DFT results

Calculations on Sr4Sb2O [I4mm] with PBEsol+D3 (remark: doubtful) yield an energy of formation of -1.80 eV/atom. With PBEsol+DMFT, we obtain for ordered Zr₀.₅Ti₀.₅Te₂ [P2/m] (uniaxial [001] strain of -1%) a computed band gap of 0.00 eV. Experimentally, Zn2SiO4 (willemite, R-3) at ambient pressure has a band gap of 5.4 eV. Calculations on Zn₂SiO₄ phase II (at 9 GPa) with HSE06 yield a computed smallest direct gap of 5.036 eV. With LDA, we obtain for YZn₄Ag [F4̄3m] (using the YPd₄Ag cell parameters) a density of states within about 0.2 eV of the Fermi level of 0.540 states/eV per atom. With r2SCAN, we obtain for SrAlF₆ [Fm3̄m] (using the CaAlF₆ cell parameters) a lowest optical phonon at the zone centre (negative if imaginary) of -106.7 cm⁻¹. Experimentally, Zr2Si (tetragonal, I4/mcm) has a formation enthalpy of -208.5 kJ/mol. With LDA, we obtain for Zr₂Si [P6₃/mmc] an energy of formation of -0.69 eV/atom. With TM, we obtain for RbK2H2F [I4/mmm] a computed band gap of 3.69 eV. Calculations on Ag2CdI4 [P-42m] with r2SCAN yield an energy of formation of -0.63 eV/atom. With PET-OMat-S (machine-learned potential), we obtain for Sr2IrPtIn4 [Amm2] a bulk modulus of 51 GPa. Calculations on NbMnTe₄ [P2/m] (using the IrMnTe₄ cell parameters) with r²SCAN+rVV10 yield a density of states within about 0.2 eV of the Fermi level of 0.389 states/eV per atom, a spin polarisation near the Fermi level of 65.68 % and a largest spin moment on one atom of 3.832 μB. Calculations on CdBe₄S₂Se₃ [Imm2] with HSE06 yield a computed smallest direct gap of 3.151 eV. With LDA, we obtain for NbBrCl [P3m1] an elastic constant C13 of 17.56 GPa, an elastic constant C33 of 47.54 GPa, an elastic constant C44 of 4.01 GPa and a Poisson's ratio (Hill average) of 0.351. Calculations on ordered Mg₀.₅Hg₀.₅S [P3m1] (uniaxial [11̄00] strain of +1.5%) with DD-RSH-CAM yield a computed band gap of 2.00 eV. When unstrained ZnTe (F-43m) is measured, the band gap is 2.26 eV. With HSE06, we obtain for ZnTe [P6422] (+0.75% uniaxial strain along [0001]) a computed band gap of 1.33 eV. Calculations on LiGeP [P3m1] with LDA yield a volume of 18.2 Å³/atom. Calculations on Pb₅Si₂C [Cmm2] with HSE06 yield an energy of formation of 0.55 eV/atom. Calculations on RbAgTe [P4/nmm] with PET-OMAD-S (machine-learned potential) yield a shear modulus (Hill average) of 10.79 GPa, a Young's modulus (Hill average) of 27.83 GPa, an elastic constant C11 of 45.60 GPa, an elastic constant C12 of 7.45 GPa, an elastic constant C13 of 15.25 GPa and an elastic constant C33 of 31.40 GPa. Calculations on ordered Zr₀.₅Ti₀.₅Zn₂ [F4̄3m] with HSE12s yield a density of states within about 0.2 eV of the Fermi level of 0.283 states/eV per atom, a spin polarisation near the Fermi level of -3.62 % and a largest spin moment on one atom of 1.699 μB. As measured, LiPdGa2 (Fm-3m) has a volume of 13.87 Å³/atom (diffraction). Calculations on LiPdGa2 [Fm-3m] with PBEsol yield a volume of 14.1 Å³/atom. Calculations on NbNiGe [F4̄3m] with PBEsol yield a bulk modulus of 181 GPa. With r²SCAN+D4, we obtain for K₃TeO₃F₃ [R3] a static permittivity of 6.5. With TASK, we obtain for NaSbO₂ [C2/c] a hole mass (harmonic mean over directions) of 1.194 m_e. With PBEsol+SOC, we obtain for Zr₃Pd [Pm3̄n] a density of states within about 0.2 eV of the Fermi level of 1.255 states/eV per atom. With PET-OMat-S (machine-learned potential), we obtain for CaRu2Zn2B [P4/mmm] an energy of formation of -0.23 eV/atom.